Ni1 Pt2 Te6 [No. 148] by PET-OMAD-S (machine-learned potential) -> mean atomic volume 23.5 Å3/atom
Ba2 Ir1 O4 [No. 139], +1% equibiaxial strain in (110) by SG4 -> mean atomic volume 15.2 Å3/atom
Ge1 Sb1 Te3 [No. 160] by r²SCAN+rVV10 -> mean atomic volume 30.2 Å3/atom
Cs1 H2 N1 [No. 8], +1% equibiaxial strain in (100) by r²SCAN -> mean atomic volume 18.9 Å3/atom
Cs1 F6 Li1 Pt1 [No. 149] by GGA-PBEsol -> mean atomic volume 17.8 Å3/atom
θ-aluminium oxide [No. 12], under uniaxial strain of -1.5% in the [010] direction by r²SCAN -> mean atomic volume 9.3 Å3/atom [expt.: unstrained Al2O3 (C2/m): volume = 9.37 Å³/atom (diffraction)]
Ag1 O4 Sr2 [No. 139] by MS-PBEl -> mean atomic volume 14.9 Å3/atom
BeCuAlSe3 [Cm] by r²SCAN -> mean atomic volume 20.1 Å3/atom
Ba4 S1 Se3 [No. 166] by LDA -> mean atomic volume 33.3 Å3/atom
B2 Mg1 S1 Se3 [No. 8] by r²SCAN -> mean atomic volume 19.9 Å3/atom
Al3 Ru2 [No. 139], -4.5% equibiaxial strain in (110) by r²SCAN -> mean atomic volume 12.7 Å3/atom
tetragonal AISe, +1% equibiaxial strain in (110) by AM05 -> mean atomic volume 27.9 Å3/atom [expt.: unstrained AgInSe2 (I-42d): volume = 27.00 Å³/atom (diffraction)]
carborundum (SiC) [No. 44] by GFN1-xTB (tight binding) -> mean atomic volume 12.5 Å3/atom [expt.: SiC (R3m): volume = 10.36 Å³/atom (diffraction)]
Al1 As2 B1 [No. 160], P = 5 GPa by r²SCAN -> mean atomic volume 17.3 Å3/atom
NaCl-type indium monophosphide, -0.5% equibiaxial strain in (110) by GGA-PBEsol -> mean atomic volume 20.2 Å3/atom [expt.: unstrained InP (F-43m): volume = 25.41 Å³/atom (diffraction)]
elemental nitrogen (N) [No. 136] by rVV10 (remark: doubtful: two programs disagree under rVV10) -> mean atomic volume 19.7 Å3/atom
NaO [P63/mmc] by r²SCAN -> mean atomic volume 12.1 Å3/atom [expt.: NaO (P-62m): volume = 12.48 Å³/atom (diffraction)]
Cd1 Cs1 F4 Tl1 [No. 107] by r²SCAN+D3(BJ) -> mean atomic volume 19.9 Å3/atom
Heusler VNi₂Al by HSE -> mean atomic volume 11.8 Å3/atom
BaLaAg2Sn2 [P-3m1] by r²SCAN -> mean atomic volume 29.5 Å3/atom
H2 N1 Na1 [No. 8] by PET-OMAD-S (machine-learned potential) -> mean atomic volume 9.6 Å3/atom [expt.: H2 N1 Na1 (Fddd): volume = 11.79 Å³/atom (diffraction)]
Nb3Ir [Pm-3n], +1% biaxial strain in the (001) plane by vdW-DF3-opt1 -> mean atomic volume 17.1 Å3/atom [expt.: unstrained Nb3Ir (Pm-3n): volume = 16.89 Å³/atom (diffraction)]
AgSn2 [I4/mcm] by HSE -> mean atomic volume 23.8 Å3/atom
Ag1 Ba1 Bi1 Ca1 [No. 216] by r²SCAN -> mean atomic volume 32.7 Å3/atom
La1 Na2 S3 Sc1 Se1 [No. 6], +2% equibiaxial strain in (010) by r²SCAN -> mean atomic volume 24.3 Å3/atom
Al1 Cu1 Ni1 Zr1 [No. 216] by TPSS -> mean atomic volume 14.4 Å3/atom
Cu3 Rh2 [No. 139], P = 8 GPa by HISS (remark: doubtful: it relaxed to a cell whose proportions differ from the given one's by over 8%) -> mean atomic volume 12.4 Å3/atom
Cu6 S3 Se1 Tl2 [No. 8] by r²SCAN -> mean atomic volume 18.5 Å3/atom
Al2 As3 In3 Sb2 [No. 160] by r²SCAN+D3(BJ)-ATM -> mean atomic volume 28.4 Å3/atom
Ga6P5As [Pmm2] by r²SCAN -> mean atomic volume 20.6 Å3/atom
LaScN2 [P3m1] by r²SCAN+SOC -> mean atomic volume 14.8 Å3/atom
Ba1 Cu2 Ge1 Se4 [No. 23], +0.75% equibiaxial strain in (001) by LDA -> mean atomic volume 24.1 Å3/atom